First-principles data

At the HSE06 level, Ba<sub>2</sub>Cu<sub>2</sub>ZnO<sub>2</sub>Se<sub>2</sub> in I4/mmm shows a theoretical smallest direct gap of 1.473 eV. As measured, Ba2Cu2ZnO2Se2 (I4/mmm) has a band gap of 2.22 eV (powder, diffuse reflectance).
According to PBEsol, Co5Al4Ge in P4/mmm has a density of states within about 0.2 eV of the Fermi level of 0.521 states/eV per atom, a spin polarisation near the Fermi level of 26.70 %, a shear modulus (Hill average) of 97.24 GPa, a Young's modulus (Hill average) of 249.6 GPa, an elastic constant C11 of 289.4 GPa and an elastic constant C12 of 142.2 GPa.
At the r2SCAN level, NaScBi<sub>2</sub>O<sub>6</sub> in R3 (+1.5% biaxial strain in the (0001) plane) (remark: without LO-TO splitting) shows a top optical phonon of 550 cm⁻¹.
According to HSE06, Heusler YPd<sub>2</sub>Sn (at 10 GPa) (remark: without LO-TO splitting) has a top optical phonon of 195 cm⁻¹.
According to PBEsol+DMFT, AlB2-type chromium diboride in P6/mmm has a theoretical band gap of 0.00 eV. Experimentally, it has a band gap of 0 eV (a metal, no gap).
According to r2SCAN, Cu2InGaTe4 in I-42m (remark: doubtful: the gap is so narrow that the bands may be inverted) has a mean electron mass of 0.16 electron masses.
At the PBEsol level, Li<sub>3</sub>Lu<sub>2</sub>ScPt<sub>3</sub>Sn<sub>3</sub> in Imm2 (on the lattice of Li3Lu2ScPt3Ge3) shows a theoretical smallest direct gap of 1.074 eV.
According to HSE06, Ga<sub>3</sub>PAsSb in Imm2 has a theoretical band gap of 1.11 eV.
At the CHGNet 0.3.0+D3(BJ) (machine-learned potential) level, RbKZnSn in P2<sub>1</sub>/m (+3.6% biaxial strain in the (001) plane) (remark: doubtful: it relaxed to a cell whose proportions differ from the given one's by over 8%) shows a volume of 35.7 Å³ per atom.
At the MS2 level, AgAuAl<sub>2</sub> in P4mm (remark: doubtful: it includes the strain energy of another functional's geometry) shows an energy of mixing from AuAl and AgAl in the P4/nmm structure of 4.479 meV/atom.
According to LDA, Sr<sub>2</sub>ZnO<sub>3</sub> in Immm has a theoretical band gap of 1.13 eV.
At the r2SCAN level, SbGa<sub>3</sub>N<sub>3</sub>As in Cm shows a theoretical smallest direct gap of 0.429 eV.
According to PBEsol, Cs3Au2Br in P4/mmm has a lowest optical phonon at the zone centre (negative if imaginary) of 29.30 cm⁻¹.
At the r2SCAN+D3(BJ)-ATM level, MgGa<sub>2</sub>Se<sub>3</sub>Te in P1 shows a theoretical band gap of 2.19 eV.
At the N12 level, TaNi<sub>2</sub>Si<sub>2</sub> in I4/mmm (remark: without LO-TO splitting) shows a top optical phonon of 550 cm⁻¹.
According to PBEsol, LaCuAu<sub>2</sub> in I4/mmm has a density of states within about 0.2 eV of the Fermi level of 0.408 states/eV per atom and a mean Fermi velocity of 6.803 10⁵ m/s.
At the evGW@r2SCAN level, InGa<sub>2</sub>As<sub>3</sub> in I-4m2 shows a theoretical smallest direct gap of 1.047 eV.
According to BEEF-vdW, Ag<sub>2</sub>In in Cmcm has a theoretical band gap of 0.00 eV.
According to PBEsol, In<sub>5</sub>N<sub>2</sub>P<sub>2</sub>As in R3m has a lowest optical phonon at the zone centre (negative if imaginary) of 32.08 cm⁻¹.
At the rMS-RPBEl level, MgPtPdAu in Pmmm shows a volume of 15.6 Å³ per atom.
At the r2SCAN level, Ni<sub>2</sub>CuAl<sub>3</sub> in P-3m1 shows an energy of formation of -0.55 eV per atom.
According to PBEsol, CaCd<sub>2</sub>GeSi in I4mm has a volume of 21.6 Å³ per atom.
According to PBEsol, ordered ZnS<sub>0.2</sub>Se<sub>0.8</sub> in I-4m2 has a mean electron mass of 0.11 electron masses.
According to HSE06, Al<sub>4</sub>TiSnO<sub>10</sub> in Amm2 has a theoretical band gap of 5.13 eV.